Simulation summary

crystal; space group; method; result; experimental value
tetragonal SrCa2SbN; P4/mmm; r²SCAN shifted to the HSE06 gap; "calculated energy difference ΔE (absorption onset minus band gap) 0.08 eV; direct optical absorption onset E_onset at 10 μm⁻¹ 2.40 eV; direct optical absorption coefficient α at λ = 589 nm 4.7 per μm; limiting efficiency of a 0.5-micrometre-thick solar cell based on the direct absorption spectrum 28.3 %"; -
orthorhombic Fe7C3; Pnma; DFT-r2SCAN; K0 246 GPa; Fe7C3 (hexagonal, ferromagnetic, P63mc): bulk modulus 201 GPa (300 K, powder XRD in diamond-anvil cell and multi-anvil press)
hexagonal YPbH; P-6m2; DFT-r2SCAN; "optical reflectivity R at 450 nm 54 %; optical reflectivity R at 550 nm 49 %; optical reflectivity R at 633 nm 45 %; optical reflectivity R at 650 nm 44 %"; -
hexagonal HfTiSn; P63/mmc; DFT-r2SCAN; N(EF) 0.22 per eV per atom; -
Sr6Bi2AsI3; C2/m; r²SCAN+rVV10; "As 4p PDOS per atom integrated over occupied states 5.0; occupied As 4p band center relative to the valence band maximum -1.03 eV; I 5p PDOS per atom integrated over occupied states 5.7; occupied I 5p band center relative to the valence band maximum -4.06 eV"; -
orthorhombic Ca2Pt2As; Immm; DFT-r2SCAN; "ε2 at 3 eV excluding the intraband (Drude) term 11; ε2 at 5 eV excluding the intraband (Drude) term 7.5"; -
orthorhombic Zr5NbMn6; Immm; DFT-r2SCAN; N(EF) 0.84 per eV per atom; -
cubic K2PuHfO6; Fm-3m; DFT-r2SCAN; energy separation to the next valence band of the same spin 1.01 eV; -
ZnV3O8; Iba2; r²SCAN+U shifted to the HSE06 gap; "refractive index along the a axis at 589 nm 2.28; refractive index at 589 nm for light polarized along b 2.20; nc(589 nm) 2.30"; -
orthorhombic Zr3Ga4; Cmcm; DFT-r2SCAN; cell volume per atom 18.5 Å³/atom; -
rhombohedral CdPaCl6; R-3; r²SCAN+rVV10; E_form -1.94 eV/atom; -
monoclinic Li11TiP5; Cm; DFT-r2SCAN; "ΔE_hull 19 meV/atom; cohesive energy 3.12 eV/atom; mass density 1.78 g/cm³"; -